{"compound": "monoclinic Cd3STe2", "space_group": "Cm", "method": "DFT-r2SCAN", "calculated smallest direct gap [eV]": 0.709}
{"compound": "LuYTa2O8", "space_group": "C2", "method": "DFT-PBEsol", "elastic Debye temperature [K]": 432.9}
{"compound": "rhombohedral AlBiO3", "space_group": "R3m", "method": "DFT-r2SCAN", "remark": "doubtful: the gap is so narrow that the bands may be crossed or inverted", "calculated smallest direct gap [eV]": 0.485}
{"compound": "PtO", "space_group": "P42/mmc", "method": "DFT-r2SCAN", "lowest optical phonon at the zone centre (negative if imaginary) [cm⁻¹]": 136.0}
{"compound": "Ba2SnZrO6", "space_group": "P4/mmm", "method": "SevenNet-l3i5 (machine-learned potential)", "shear modulus (Hill average) [GPa]": 88.75, "Young's modulus (Hill average) [GPa]": 221.7, "elastic constant C11 [GPa]": 267.1, "elastic constant C12 [GPa]": 98.63, "elastic constant C13 [GPa]": 81.33, "elastic constant C33 [GPa]": 268.1}
{"compound": "cubic AlMn3C", "space_group": "Pm-3m", "experiment": "ordered moment = 1.25 μB (perovskite type, for Mn)", "method": "revPBE", "density of states within about 0.2 eV of the Fermi level [states/eV per atom]": 0.918, "spin polarisation near the Fermi level [%]": -35.61, "largest spin moment on one atom [μB]": 1.565}
{"compound": "InGaSbAs", "space_group": "R3m", "method": "DFT-r2SCAN", "volume [Å³/atom]": 28.9}
{"compound": "hexagonal WMoS4", "space_group": "P-6m2", "system": "+0.5% isotropic strain within the (0001) plane", "method": "GFN1-xTB (tight binding)", "remark": "doubtful: it relaxed to a cell whose proportions differ from the given one's by over 8%", "volume [Å³/atom]": 17.4}
{"compound": "NaBiS2", "space_group": "P4/mmm", "method": "PBEsol+D3", "remark": "doubtful: it includes the strain energy of another functional's geometry", "energy relative to the I41/amd order [meV/atom]": 73.63}
{"compound": "monoclinic Co2CuCa2O5", "space_group": "C2", "method": "PBE+U", "largest spin moment on one atom [μB]": 2.680}
{"compound": "cubic Re2MoTi", "space_group": "Fm-3m", "system": "-3% isotropic strain within the (110) plane", "method": "DFT-PBEsol", "volume [Å³/atom]": 14.3}
{"compound": "trigonal titanium dioxide", "space_group": "P3_121", "system": "ε_[11-20] = +0.5%, uniaxial", "experiment": "unstrained TiO2 (anatase, I41/amd): hole mass = 0.8 m_e", "method": "DFT-r2SCAN", "remark": "doubtful", "hole mass (harmonic mean over directions) [m_e]": 1.706}
{"compound": "low cristobalite (silica)", "experiment": "SiO2 (P42/mnm): optical gap = 8.75 eV (single crystal, 290 K, optical absorption threshold)", "method": "DFT-PBE", "calculated smallest direct gap [eV]": 5.517}
{"compound": "Hf2Se3S", "system": "two-dimensional (2D) nanosheet", "method": "DFT-PBEsol", "ionization energy [eV]": 5.59}
{"compound": "YVAl6", "space_group": "Cmmm", "system": "Amm2 order with 80% unlike pairs", "method": "DFT-PBE", "density of states within about 0.4 eV of the Fermi level [states/eV per atom]": 0.394}
{"compound": "InGa2AlO6", "space_group": "R3", "method": "DFT-r2SCAN", "calculated smallest direct gap [eV]": 3.550}
{"compound": "cubic perovskite lead titanate", "experiment": "PbTiO3 (P4mm): volume = 12.67 Å³/atom (158 K, diffraction)", "method": "DFT-PBE", "volume [Å³/atom]": 12.5}
{"compound": "monoclinic Mo3WN4", "space_group": "C2/m", "system": "-0.75% isotropic strain within the (001) plane", "method": "DFT-PBE", "density of states within about 0.2 eV of the Fermi level [states/eV per atom]": 0.451, "energy relative to the unstrained cell [meV/atom]": 2.723, "mean in-plane stress, positive in tension [GPa]": -5.836}
{"compound": "Ni2GeSi", "space_group": "P21", "system": "-0.5% biaxial strain in the (001) plane", "method": "PET-MAD-S 1.6 (machine-learned potential)", "remark": "doubtful: it relaxed to a cell whose proportions differ from the given one's by over 8%", "volume [Å³/atom]": 12.3}
{"compound": "cubic potassium hexafluorocobaltate(III)", "space_group": "Fm-3m", "system": "+3% isotropic strain within the (001) plane", "method": "DFT-PBE", "net moment [μB/atom]": 0.40}
{"compound": "orthorhombic SnSiO4", "space_group": "Cmmm", "method": "DFT-PBEsol", "remark": "without LO-TO splitting", "top optical phonon [cm-1]": 826}
{"compound": "tetragonal VBiBa2O6", "space_group": "I4/m", "method": "DFT-PBEsol", "lattice constant a [Å]": 5.896, "lattice constant c [Å]": 8.410, "density [g/cm³]": 7.163, "mean distance to the nearest neighbour [Å]": 2.114}
{"compound": "YInGa2O6", "space_group": "R3", "system": "+1% biaxial strain in the (10-10) plane", "method": "HSE06@PBE", "calculated smallest direct gap [eV]": 3.738}
{"compound": "cubic CaBa3H8", "space_group": "Pm-3m", "method": "DFT-PBE", "mean electron mass [m_e]": 0.54}
{"compound": "siderite (iron carbonate)", "system": "-1.6% isotropic strain within the (0001) plane", "experiment": "unstrained FeCO3 (R-3c): volume = 9.77 Å³/atom (diffraction)", "method": "DFT-PBE", "volume [Å³/atom]": 9.7}
{"compound": "polydymite (trinickel tetrasulfide)", "system": "ε_[111] = +1.5%, uniaxial", "method": "optB88-vdW", "density of states within about 0.4 eV of the Fermi level [states/eV per atom]": 0.619}
{"compound": "δ-tungsten mononitride", "space_group": "P-6m2", "system": "+2.4% biaxial strain in (0001), no Poisson relaxation", "method": "PBE+SOC", "density of states within about 0.2 eV of the Fermi level [states/eV per atom]": 0.594, "mean Fermi velocity [10⁵ m/s]": 5.895}
{"compound": "rhombohedral molybdenum diselenide", "space_group": "R3m", "system": "keeping the MoS2 lattice", "experiment": "MoSe2 (2H, P63/mmc): highest zone-centre phonon = 353 cm⁻¹ (few layers, film, 2 layers, 300 K, confocal Raman)", "method": "rev-vdW-DF2", "remark": "without LO-TO splitting", "top optical phonon [cm-1]": 358}
{"compound": "trigonal Mo4S7Se", "space_group": "P3m1", "system": "-1% isotropic strain within the (0001) plane", "method": "PBE+D3(BJ)", "volume [Å³/atom]": 17.3}
{"compound": "trigonal PbSi2C3", "space_group": "P3m1", "method": "DFT-PBE", "energy of formation [eV/atom]": 0.56}
{"compound": "tetragonal AlGaSb2", "space_group": "P-4m2", "method": "HSE06@PBE", "calculated band gap [eV]": 0.88}
{"compound": "PdNiGe2", "space_group": "P21/m", "system": "+3% biaxial strain in the (010) plane", "method": "PET-OMAD-S (machine-learned potential)", "volume [Å³/atom]": 14.7}